First-principles data

Compound & Space group & Case & Functional & Remark & Result & lab value \\
\hline
rock-salt InN & Fm-3m & +1.6% uniaxial strain along [001], other dimensions held & DFT (PBE) & doubtful & density of states within about 0.2 eV of the Fermi energy 0.022 states/eV per atom & - \\
In2V2O3S3 & C2, No. 5 & +1.6% (001) biaxial strain, out-of-plane dimension fixed & DFT (PBE) & - & density of states within about 0.2 eV of the Fermi energy 0.416 states/eV per atom; spin polarization near E_F 85.40 %; maximum spin magnetic moment on a single atom 1.397 μ_B; ΔE vs. the undeformed cell 5.254 meV/atom; mean biaxial stress (tension positive) 3.005 GPa & - \\
YSc2N3 & I4/mmm & -0.75% biaxial strain in the (110) plane & AM05 & - & density of states within about 0.2 eV of the Fermi energy 0.028 states/eV per atom; ΔE vs. the undeformed cell 1.937 meV/atom; mean biaxial stress (tension positive) -3.412 GPa & - \\
1T-germanium diselenide & - & in the SnSe2 lattice & vdW-DF-C09 & doubtful & density of states within about 0.2 eV of the Fermi energy 0.315 states/eV per atom & - \\
Li3Mg3Ag2 & Amm2, No. 38 & +2% (001) biaxial strain, out-of-plane dimension fixed & DFT (PBEsol) & - & density of states within about 0.2 eV of the Fermi energy 0.361 states/eV per atom; ΔE vs. the undeformed cell 3.889 meV/atom; mean biaxial stress (tension positive) 1.806 GPa & - \\
CaTi2S4 & C2/m & - & GFN1-xTB (tight binding) & doubtful: it relaxed to a cell whose proportions differ from the given one's by over 8% & density of states within about 0.2 eV of the Fermi energy 2.033 states/eV per atom; ΔE relative to P2/m 32.04 meV/atom & - \\
GaAl2 & I4/mmm, No. 139 & under 5 GPa & DFT (PBEsol) & - & density of states within about 0.2 eV of the Fermi energy 0.374 states/eV per atom & - \\
bcc scandium & - & - & DFT (PBE) & - & density of states within about 0.2 eV of the Fermi energy 2.572 states/eV per atom; ⟨v_F⟩ 2.261 10⁵ m/s; modulus of rigidity (Hill average) 9.97 GPa; modulus of elasticity (Hill average) 28.15 GPa; elastic stiffness constant C11 53.70 GPa; elastic stiffness constant C12 53.20 GPa & Sc (P63/mmc): shear modulus 30.6 GPa (single crystal, Hill average of measured single-crystal constants), Young's modulus 75.2 GPa (298 K) \\
molybdenum tetraboride & Immm, No. 71 & - & DFT (PBEsol) & - & density of states within about 0.2 eV of the Fermi energy 0.082 states/eV per atom; modulus of rigidity (Hill average) 252.2 GPa; modulus of elasticity (Hill average) 587.3 GPa & - \\
WTaSe3Te & P3m1 & - & vdW-DF & - & density of states within about 0.2 eV of the Fermi energy 0.470 states/eV per atom & - \\
rhodium & - & - & DFT (PBE) & - & density of states within about 0.2 eV of the Fermi energy 1.285 states/eV per atom; ⟨v_F⟩ 6.165 10⁵ m/s & - \\
Nb3TaN4 & Pm-3m, No. 221 & in the Nb3VN4 lattice & DFT (PBEsol) & doubtful & density of states within about 0.2 eV of the Fermi energy 0.390 states/eV per atom & - \\
NbAlMo & P3m1, No. 156 & - & r2SCAN meta-GGA & - & density of states within about 0.2 eV of the Fermi energy 0.454 states/eV per atom; ⟨v_F⟩ 4.229 10⁵ m/s & - \\
Sc4Te2Se & R-3m & -3% biaxial strain in the (0001) plane & DFT (PBEsol) & - & density of states within about 0.2 eV of the Fermi energy 0.928 states/eV per atom; ΔE vs. the undeformed cell 13.23 meV/atom; mean biaxial stress (tension positive) -3.174 GPa & - \\
Pt2Pd3RuSi3 & Pm, No. 6 & - & DFT (PBE) & - & density of states within about 0.2 eV of the Fermi energy 0.410 states/eV per atom & - \\
Mn2CoPdGe2 & P-6m2, No. 187 & in the Mn2CoNiGe2 lattice & DFT (PBE) & - & density of states within about 0.2 eV of the Fermi energy 0.716 states/eV per atom; spin polarization near E_F -19.44 %; maximum spin magnetic moment on a single atom 2.530 μ_B & - \\